Simulation summary

inverse Heusler Mn2CoGa, Cr dopant on a Mn site (next to 4 Co and 4 Mn), 1/16 substitution
functional: DFT-PBEsol
remark: doubtful
unit-cell edge length a: 5.663 Å
⟨d⟩ from the doped site to its 8 NNs: 2.454 Å
atomic volume change ΔΩ/Ω0: -0.025 %

Cd4STe3 (Pmn2_1)
functional: DFT-r2SCAN
unit-cell edge length a: 9.025 Å
lattice parameter b: 7.806 Å
c: 7.387 Å

Ba2PdCu3Sb4 (P-4m2)
functional: DFT-r2SCAN
unit-cell edge length a: 4.723 Å
c: 10.70 Å

LaPtSb (P6_3mc)
functional: DFT-PBEsol
unit-cell edge length a: 4.557 Å
c: 8.167 Å
measured: LaPtSb (P63mc): a = 4.56, c = 8.287 Å (film, 40 nm, X-ray diffraction)